Stillinger-Weber (force field) run on Zn2HgS2Te (Imm2) finished: lowest q = 0 optical phonon frequency ν_opt (minus sign if imaginary) = 71.67 cm-1
DFT (PBEsol) run on Ga3B2SbN3As3 (P31m), at 1.5 GPa finished: mean atomic volume = 14.5 A^3/atom
SevenNet-l3i5 (machine-learned potential) run on GeTiO3 (P4mm), at 16 GPa finished: mean atomic volume = 11.0 A^3/atom
hybrid DFT (HSE06) run on ordered Cs0.5Rb0.5LaO2 (P-6m2), -2% uniaxial strain along [1-100] finished: a-axis length = 3.691 angstrom, c = 13.50 angstrom, ρ = 5.760 g/cm³, average distance from each atom to its closest neighbor = 2.585 angstrom, shortest O–neighbor distance in the first coordination shell = 2.434 angstrom, maximum first-shell bond length around oxygen = 2.465 angstrom
r²SCAN+D3(BJ) run on HfZrTaS6 (P3m1), at 2 GPa finished: a-axis length = 3.523 angstrom, c = 17.04 angstrom, ρ = 5.829 g/cm³, average distance from each atom to its closest neighbor = 2.510 angstrom, shortest Hf–neighbor distance in the first coordination shell = 2.507 angstrom, maximum first-shell bond length around hafnium = 2.510 angstrom
vdW-DF3-opt1 run on B3P2As (Pmm2), at 8 GPa finished: calculated E_g = 1.04 eV
DFT (PBEsol) run on Ag3Co3Al (R3m), no spin finished: a-axis length = 2.689 angstrom, c = 44.79 angstrom, ρ = 9.369 g/cm³, average distance from each atom to its closest neighbor = 2.568 angstrom
MACE-MPA-0 (machine-learned potential) run on Al2CoCu2 (I4/mmm) (remark: without LO-TO splitting) finished: highest phonon wavenumber at q = 0 (without LO–TO splitting) = 349 cm-1
BEEF-vdW run on Y2Zn17 (R-3m), +2.4% biaxial strain in the (0001) plane finished: electronic density of states near the Fermi level (within about 0.4 eV) = 0.285 states/eV per atom, E_strain = 8.869 meV atom⁻¹, avg. in-plane stress (+ = tension) = 3.614 GPa
DFT (r2SCAN) run on Pd2CuGa (P4/mmm), -0.8% biaxial strain in the (001) plane finished: a-axis length = 3.951 angstrom, c = 3.504 angstrom, ρ = 10.50 g/cm³, average distance from each atom to its closest neighbor = 2.641 angstrom, shortest Pd–neighbor distance in the first coordination shell = 2.641 angstrom, maximum first-shell bond length around palladium = 2.794 angstrom
HSE06+D3 run on SnTeS4 (P-1), P-1 order with 50% unlike pairs finished: calculated E_g = 1.87 eV
DFT (PBEsol) run on NbO2, ultrathin sheet finished: electronic density of states near the Fermi level (within about 0.2 eV) = 0.905 states/eV per atom
r²SCAN+SOC run on NbGeW2Si2 (Amm2) (remark: doubtful: it includes the strain energy of another functional's geometry) finished: E_f = 0.17 eV atom⁻¹
MACE-MPA-0 (machine-learned potential) run on MgSnZn2O4 (P2/m) (remark: without LO-TO splitting) finished: highest phonon wavenumber at q = 0 (without LO–TO splitting) = 472 cm-1
GLLB-SC run on C14H12N2O4 (P-1), at 1.5 GPa (remark: doubtful: the cell's symmetry or starting geometry may have kept it from a lower structure) finished: hole eff. mass (directional harmonic avg.) = 2.924 mₑ
DFT (PBEsol) run on RuB (P-6m2), at 4.5 GPa finished: electronic density of states near the Fermi level (within about 0.2 eV) = 0.263 states/eV per atom, ⟨v_F⟩ = 6.846 10⁵ m/s
DFT (r2SCAN) run on Sr6N2BiAs (Fm-3m) finished: ρ = 5.047 g/cm³, average distance from each atom to its closest neighbor = 2.796 angstrom, a-axis length = 10.33 angstrom, mean bond length between the As site and its 12 nearest neighbours = 3.652 angstrom
B1WC run on TiSn3S7Se (R3m), +2% uniaxial strain along [0001] finished: calculated smallest direct gap = 1.445 eV
DFT (r2SCAN) run on AuGa (Pnma) finished: ρ = 12.49 g/cm³, average distance from each atom to its closest neighbor = 2.599 angstrom, a-axis length = 6.070 angstrom, cell parameter along the b axis = 3.679 angstrom, c = 6.351 angstrom, mean first-shell distance at the Ga site = 2.718 angstrom; vs experiment: a = 6.267, b = 3.421, c = 6.397 Å (diffraction, on the paper's own axes)
DFT (r2SCAN) run on Hf3Zr3CoSb2 (P-62m) finished: E_f = -0.61 eV atom⁻¹
DFT (r2SCAN) run on ordered LiSn0.5Ge0.5Te2 (Cm) (remark: doubtful: it relaxed to a cell whose proportions differ from the given one's by over 8%) finished: E_f = -0.52 eV atom⁻¹
DFT (PBEsol) run on Ta3W2Mo3 (Imm2), +0.5% biaxial strain in the (010) plane finished: electronic density of states near the Fermi level (within about 0.2 eV) = 0.514 states/eV per atom, E_strain = 1.006 meV atom⁻¹, avg. in-plane stress (+ = tension) = 2.054 GPa
DFT (r2SCAN) run on Ca3Fe2O5F2 (I4/mmm) finished: ρ = 3.908 g/cm³, average distance from each atom to its closest neighbor = 2.104 angstrom, a-axis length = 3.824 angstrom, c = 20.34 angstrom, mean bond length between the F site and its 14 nearest neighbours = 2.853 angstrom
DFT (PBEsol) run on Ba4As2S (Fd-3m) finished: hole eff. mass (directional harmonic avg.) = 1.352 mₑ, modulus of rigidity (Hill average) = 6.00 GPa, modulus of elasticity (Hill average) = 16.82 GPa, second-order elastic constant C11 = 32.92 GPa, second-order elastic constant C12 = 26.52 GPa